We ran GGA-PBEsol on KAlS2 (C2) and found that its E_f is -1.27 eV/atom. When La3 S4 (#166) is calculated with rVV10, the second-order elastic constant C33 is 41.60 GPa, the second-order elastic constant C44 is 5.36 GPa and the Poisson's ratio from the Hill-averaged bulk and shear moduli is 0.348. When In2AlP3 (Cmcm) is calculated with LDA+SOC, the density of states within about 0.4 eV of the Fermi energy is 0.438 states/eV per atom. When Ag1 Cs1 S3 U1 (#63) is calculated with GGA-PBEsol, the crystallographic density D_x is 6.052 g cm⁻³, the average nearest-neighbor distance is 2.669 Å, the lattice parameter a is 4.040 Å, the cell parameter along the b axis is 15.15 Å, the unit-cell parameter c is 10.31 Å and the mean radius of the first coordination shell around the sulfur site is 2.616 Å. Experimentally, it has a = 4.098 Å (single crystal, 153 K, single-crystal X-ray diffraction, on the paper's own axes). We ran GGA-PBEsol on Hg2Ge2Sb3P (C2) and found that its E_f is 0.09 eV/atom. When aluminum diboride (AlB₂) (#191) (+2% uniaxial deformation along [112̄0]) is calculated with HSE, the density of states within about 0.2 eV of the Fermi energy is 0.106 states/eV per atom, the E(ε) − E(0) is 6.020 meV/atom and the axial stress under uniaxial loading (tensile positive) is 11.37 GPa. We ran MS-B86bl on Cd1 Pb1 Se1 Te1 (#129) (under an applied pressure of 1 GPa) and found that its strong-absorption onset (α = 10 μm⁻¹) is 1.304 eV, its refractive index at a wavelength of 193 nm is 1.280 and its extinction coefficient k at 193 nm is 1.700. We ran revTPSS on ordered ScAs₀.₅Sb₀.₅ (#227) (remark: doubtful: it includes the strain energy of another functional's geometry) and found that its energy relative to the P4/mmm ordering is -48.90 meV/atom.